Simulation summary

| Crystal | Symmetry | System | Method | Result | measured |
|---|---|---|---|---|---|
| plumbic oxide | P-3m1, no. 164 | non-spin-polarized | DFT-r2SCAN | mean atomic volume 15 A^3/atom | PbO2 (P42/mnm): volume 13.88 Å³/atom (diffraction) |
| ytterbium oxide bromide | Pmmn, no. 59 | - | r2SCAN+D4 | calculated band gap E_g 0.2 eV | - |
| CsTaBr2Cl4 | C2/c, no. 15 | - | G0W0 with the Bethe-Salpeter equation (from r2SCAN) | lowest direct exciton energy (G0W0+BSE) 2.99 eV; calculated excitonic binding energy entering the optical bandgap 1.61 eV | - |
| alpha-BiBr | C2/m | - | DFT-HSE06 | calculated E_g^dir 1.01 eV | band gap 0.26 eV (4.2 K, scanning tunnelling spectroscopy away from step edges) |